{"compound": "Y2Zr7P10 (yttrium zirconium phosphide)", "space_group": "C2/m", "method": "DFT-r2SCAN", "shear modulus G [GPa]": 72, "tensile modulus [GPa]": 178}
{"compound": "ferroelectric LiTaO3", "space_group": "R3c", "measured": "shear modulus = 92.02 GPa (trigonal, 298 K, Hill average of measured adiabatic single-crystal elastic constants), Young's modulus = 200 GPa (approximate value)", "method": "DFT-r2SCAN", "shear modulus G [GPa]": 93, "tensile modulus [GPa]": 226}
{"compound": "BeGaAl2GeN5", "space_group": "Cmc21", "method": "DFT-r2SCAN", "shear modulus G [GPa]": 132, "tensile modulus [GPa]": 326}
{"compound": "CuHg2InSe4", "space_group": "Cm", "method": "r2SCAN+rVV10", "shear modulus G [GPa]": 16, "tensile modulus [GPa]": 44}
{"compound": "Ca2CdO3 (calcium cadmium oxide)", "space_group": "P-3m1", "method": "r2SCAN+rVV10", "shear modulus G [GPa]": 68, "tensile modulus [GPa]": 174}
{"compound": "NaBiTeS", "space_group": "P4/nmm", "method": "r2SCAN+rVV10", "shear modulus G [GPa]": 16, "tensile modulus [GPa]": 41}
{"compound": "Mg34SiTe36", "space_group": "P-4m2", "method": "r2SCAN+rVV10", "shear modulus G [GPa]": 13, "tensile modulus [GPa]": 35}
{"compound": "RbAu5 intermetallic", "space_group": "P6/mmm", "method": "DFT-r2SCAN", "shear modulus G [GPa]": 27.3, "tensile modulus [GPa]": 74}
{"compound": "Ti17Ru25Rh6Ge16 (titanium ruthenium rhodium germanide)", "space_group": "I-43m", "method": "DFT-r2SCAN", "shear modulus G [GPa]": 93, "tensile modulus [GPa]": 248}
{"compound": "Al14As3P11", "space_group": "P3", "method": "r2SCAN+rVV10", "shear modulus G [GPa]": 48, "tensile modulus [GPa]": 122}
{"compound": "Zr4TcPd11", "space_group": "I4/mmm", "method": "DFT-r2SCAN", "shear modulus G [GPa]": 82, "tensile modulus [GPa]": 214}
{"compound": "MgNiN", "space_group": "P42/mmc", "method": "DFT-r2SCAN", "shear modulus G [GPa]": 60, "tensile modulus [GPa]": 157}
{"compound": "Sr2CaB2N4", "space_group": "R-3m", "method": "DFT-r2SCAN", "shear modulus G [GPa]": 40, "tensile modulus [GPa]": 104}
{"compound": "Ba2MoO5 (barium molybdenum oxide)", "space_group": "Pnma", "method": "DFT-r2SCAN", "shear modulus G [GPa]": 44, "tensile modulus [GPa]": 113}
{"compound": "CsAg4I5 (cesium silver iodide)", "space_group": "P213", "method": "r2SCAN+rVV10", "shear modulus G [GPa]": 5, "tensile modulus [GPa]": 14}
{"compound": "Ti2Ni7", "space_group": "P-31m", "method": "DFT-r2SCAN", "shear modulus G [GPa]": 103, "tensile modulus [GPa]": 267}
{"compound": "PbMgV2O8", "space_group": "C2/m", "method": "r2SCAN+U", "shear modulus G [GPa]": 44, "tensile modulus [GPa]": 111}
{"compound": "NH4C4H4(CH2O2N)", "space_group": "P-1", "method": "r2SCAN+rVV10", "shear modulus G [GPa]": 24, "tensile modulus [GPa]": 58}
{"compound": "Li4MoO5 (lithium molybdenum oxide)", "space_group": "I4", "method": "r2SCAN+U", "shear modulus G [GPa]": 57, "tensile modulus [GPa]": 137}
{"compound": "Rb2NaCa4CuI12", "space_group": "C2/m", "method": "DFT-r2SCAN", "shear modulus G [GPa]": 6, "tensile modulus [GPa]": 16}
{"compound": "SiTe2", "space_group": "I213", "method": "r2SCAN+rVV10", "shear modulus G [GPa]": 7, "tensile modulus [GPa]": 17}
{"compound": "ThV2SiCP", "space_group": "P4/mmm", "method": "DFT-r2SCAN", "shear modulus G [GPa]": 125, "tensile modulus [GPa]": 304}
{"compound": "GaAs (gallium arsenide)", "space_group": "P31m", "measured": "GaAs (F-43m): shear modulus = 46.6 GPa, Young's modulus = 117 GPa", "method": "r2SCAN+rVV10", "shear modulus G [GPa]": 41, "tensile modulus [GPa]": 102}
{"compound": "LaAgO2 (lanthanum silver oxide)", "space_group": "R-3m", "method": "DFT-r2SCAN", "shear modulus G [GPa]": 23, "tensile modulus [GPa]": 64}
{"compound": "K2Y4C6Te5", "space_group": "P-3m1", "method": "r2SCAN+rVV10", "shear modulus G [GPa]": 38, "tensile modulus [GPa]": 96}
{"compound": "ordered Ba0.5Sr0.5WO4", "space_group": "I-4", "method": "DFT-r2SCAN", "shear modulus G [GPa]": 30, "tensile modulus [GPa]": 78}
{"compound": "La2Zr4Ti2N9 (lanthanum zirconium titanium nitride)", "space_group": "C2/m", "method": "DFT-PBEsol", "shear modulus G [GPa]": 117, "tensile modulus [GPa]": 292}
{"compound": "FeGa3O6 (iron gallium oxide)", "space_group": "P21/m", "method": "r2SCAN+U", "shear modulus G [GPa]": 71, "tensile modulus [GPa]": 187}
{"compound": "NaSr2(SO4)2(OH)", "space_group": "P3121", "method": "DFT-r2SCAN", "shear modulus G [GPa]": 27, "tensile modulus [GPa]": 69}
{"compound": "Rb2CdO2 (rubidium cadmium oxide)", "space_group": "I4/mmm", "method": "DFT-r2SCAN", "shear modulus G [GPa]": 12, "tensile modulus [GPa]": 31}
{"compound": "BiSbSiO5", "space_group": "P21", "method": "DFT-r2SCAN", "shear modulus G [GPa]": 14, "tensile modulus [GPa]": 34}
{"compound": "Zn2GaAsS2", "space_group": "Imm2", "method": "DFT-r2SCAN", "shear modulus G [GPa]": 39, "tensile modulus [GPa]": 100}